Calculated properties

## triclinic K1 Sb1 Se2 (P-1, no. 2)
r²SCAN results
lattice constant a: 6.535 Å
lattice constant b: 6.520 Å
lattice constant c: 12.510 Å
cell angle α: 98.15 degrees
cell angle β: 99.22 degrees
cell angle γ: 102.35 degrees

## monoclinic B3 Ca4 La1 O10 (Cm, no. 8)
B3LYP results
lattice constant a: 8.213 Å
lattice constant b: 16.228 Å
lattice constant c: 3.655 Å
cell angle β: 101.41 degrees
expt.: a = 8.168, b = 16.081, c = 3.63 Å (X-ray diffraction, on the paper's own axes)

## orthorhombic Cs1 Ho1 Te3 Zn1 (Cmcm, no. 63)
rev-vdW-DF2 results
lattice constant a: 4.372 Å
lattice constant b: 16.721 Å
lattice constant c: 11.564 Å
expt.: a = 4.376, b = 16.721, c = 11.582 Å (153 K, X-ray diffraction, on the paper's own axes)

## hexagonal Ge3 Lu5 (P63/mcm, no. 193)
HSE06 results
lattice constant a: 8.296 Å
lattice constant c: 6.234 Å
expt.: a = 8.24, c = 6.17 Å (hexagonal)

## As1 In1
SCAN results
lattice constant a: 6.098 Å
expt.: a = 6.058 Å (zincblende, 300 K)

## monoclinic Ce1 Cl1 Mo1 O4 (Pc, no. 7)
PBE results
lattice constant a: 9.744 Å
lattice constant b: 5.948 Å
lattice constant c: 7.757 Å
cell angle β: 90.15 degrees

## monoclinic Cr1 P4 (C2/c, no. 15)
r2SCAN+D4 results
lattice constant a: 5.170 Å
lattice constant b: 10.788 Å
lattice constant c: 5.863 Å
cell angle β: 111.01 degrees
expt.: a = 5.192, b = 10.761, c = 5.77 Å (powder X-ray diffraction, on the paper's own axes)

## F1 Li1
PBEsol results
lattice constant a: 4.007 Å
expt.: a = 4.02 Å (sodium chloride structure, 298 K)

## pyrite-type PtSb2 (Pa-3)
r2SCANh results
lattice constant a: 6.476 Å
expt.: a = 6.44 Å

## rhombohedral B6 P1 (R-3m, no. 166)
r2SCANh results
lattice constant a: 5.971 Å
lattice constant c: 11.810 Å
expt.: a = 5.984, c = 11.85 Å (boron carbide type, 300 K, X-ray diffraction)

## cubic Ga1 Pd2 Zr1 (Fm-3m, no. 225)
revPBE results
lattice constant a: 6.494 Å
expt.: a = 6.375 Å (polycrystal, powder XRD)

## MgSiO3 ilmenite
LAK results
lattice constant a: 4.737 Å
lattice constant c: 13.556 Å
expt.: a = 4.728, c = 13.559 Å (ilmenite type)

## rocksalt KBr (Fm-3m, no. 225)
r2SCAN-L results
lattice constant a: 6.564 Å
expt.: a = 6.59 Å (rock salt, single crystal, X-ray diffraction)

## cubic Bi12 O20 Si1 (I23, no. 197)
PBEsol results
lattice constant a: 10.077 Å
expt.: a = 10.1 Å (cubic, single crystal)

## CdI2-type TiTe2
HSE06 results
lattice constant a: 3.782 Å
lattice constant c: 7.065 Å
expt.: a = 3.77, c = 6.49 Å (hexagonal)

## alpha-La
r²SCAN results
lattice constant a: 3.787 Å
expt.: a = 3.774, c = 12.17 Å (four-layer hexagonal close-packed cell)

## ilmenite (FeTiO3)
optB86b-vdW results
lattice constant a: 5.052 Å
lattice constant c: 13.943 Å
expt.: a = 5.093, c = 14.055 Å (ilmenite, 298 K, X-ray diffraction)

## half-Heusler TiCoSb
r2SCAN+D4 results
lattice constant a: 5.838 Å
expt.: a = 5.883 Å (C1b half-Heusler, X-ray powder diffraction)

## CsBa2SnS4Cl (P21/c)
vdW-DF-cx results
lattice constant a: 9.958 Å
lattice constant b: 8.788 Å
lattice constant c: 12.427 Å
cell angle β: 90.83 degrees

## InBr (Cmcm)
HSE06 results
lattice constant a: 4.602 Å
lattice constant b: 12.666 Å
lattice constant c: 4.660 Å
expt.: a = 4.46, b = 12.39, c = 4.73 Å (diffraction, on the paper's own axes)

## wurtz-kesterite Li2ZnSnSe4
r2SCAN+D3 results
lattice constant a: 6.682 Å
lattice constant b: 7.015 Å
lattice constant c: 10.643 Å
cell angle β: 128.84 degrees
expt.: a = 6.685, b = 7.03 Å (single crystal, 296 K, single-crystal X-ray diffraction, on the paper's own axes)

## fluorite-type SrCl2
MS2 results
lattice constant a: 6.979 Å
expt.: a = 6.971 Å (diffraction)

## tetragonal I4 Te1 (I41/amd, no. 141)
vdW-DF2 results
lattice constant a: 17.635 Å
lattice constant c: 12.277 Å
expt.: a = 16.12, c = 11.2 Å (tetragonal, X-ray diffraction)

## cubic N1 Nb1 (Fm-3m, no. 225)
B3LYP results
lattice constant a: 4.433 Å
expt.: a = 4.39 Å (δ, cubic)

## Rh2TiSn (I4/mmm)
B3LYP results
lattice constant a: 4.170 Å
lattice constant c: 7.350 Å

## fluorite-type LaH2
HSE06 results
lattice constant a: 5.653 Å
expt.: a = 5.646 Å (diffraction)

## LuCoC2 (Amm2)
PBE+D3 results
lattice constant a: 3.398 Å
lattice constant b: 4.454 Å
lattice constant c: 5.905 Å
expt.: a = 3.423, b = 4.489, c = 5.992 Å (orthorhombic CeNiC2-type, 298 K, Amm2 setting, single crystal XRD, on the paper's own axes)

## tetragonal S1 Si1 Zr1 (P4/nmm, no. 129)
PBE0 results
lattice constant a: 3.544 Å
lattice constant c: 8.033 Å
expt.: a = 3.545, c = 8.058 Å (tetragonal PbFCl type, single crystal, 293 K, single-crystal X-ray diffraction)

## orthorhombic H2 O2 Sr1 (Pnma, no. 62)
RPBE results
remark: it relaxed far from the starting structure
lattice constant a: 12.836 Å
lattice constant b: 3.946 Å
lattice constant c: 5.935 Å

## tetragonal O5 S2 Sm2 Ti2 (I4/mmm, no. 139)
MS2 results
lattice constant a: 3.812 Å
lattice constant c: 22.969 Å
expt.: a = 3.819, c = 22.964 Å (diffraction)

## CsCl-type TmZn
optB88-vdW results
lattice constant a: 3.500 Å
expt.: a = 3.515 Å (CsCl type, X-ray powder diffraction)

## NbS2Cl2 (C2/m)
PBE0 results
remark: it relaxed far from the starting structure
lattice constant a: 6.320 Å
lattice constant b: 11.074 Å
lattice constant c: 8.098 Å
cell angle β: 112.44 degrees
expt.: a = 6.278, b = 11.091, c = 6.693 Å (crystal structure determination, on the paper's own axes)